Simulation summary

Y2In2GaN5 (space group No. 12) was studied in SevenNet-0+D3(BJ) (machine-learned potential), where its mean atomic volume equals 13 A^3/atom.

Within DFT-PBEsol, ordered Sn0.5Si0.375Ge0.125O2 (space group No. 71) is found to have a mean atomic volume of 10 A^3/atom.

L10 NiFe (space group No. 123) was studied in PET-OMat-S (machine-learned potential), where its mean atomic volume equals 11 A^3/atom. Measurements on NiFe (P4/mmm) find a volume of 11.49 Å³/atom (diffraction).

2H-SnS2 (space group No. 164) was studied in r2SCAN+D3(BJ), where its mean atomic volume equals 23 A^3/atom.

GaSe (space group Cm) was studied in PET-OMat-S+D3(BJ) (machine-learned potential), where its mean atomic volume equals 24 A^3/atom. Experimentally, GaSe (P63/mmc) has a volume of 24.13 Å³/atom (diffraction).

pyrophanite (MnTiO3) (space group R-3) was studied in rigid-ion Morse (force field) (remark: not the ground state), where its mean atomic volume equals 11 A^3/atom. In experiments on it, the volume is 10.89 Å³/atom (diffraction).

Within DFT-PBEsol, rock-salt AlN is found to have a mean atomic volume of 8 A^3/atom. Experiment gives AlN (P63mc) a volume of 10.43 Å³/atom (diffraction).

beta-Sn3N4 was studied in PET-MAD-S 1.6 (machine-learned potential), where its mean atomic volume equals 17 A^3/atom.

Within DFT-PBEsol, marcasite-type OsP2 is found to have a mean atomic volume of 15 A^3/atom. Experiment gives it a volume of 14.64 Å³/atom (diffraction).

Within DFT-PBEsol, Sr3Zr2RuO9 (space group No. 164) is found to have a mean atomic volume of 13 A^3/atom.

L12 MgAg3 was studied in EAM (force field), where its mean atomic volume equals 18 A^3/atom. As measured, it has a volume of 17.34 Å³/atom (diffraction).

RbTlSnF6 (space group P3m1) was studied in PET-OMAD-S (machine-learned potential), where its mean atomic volume equals 17 A^3/atom.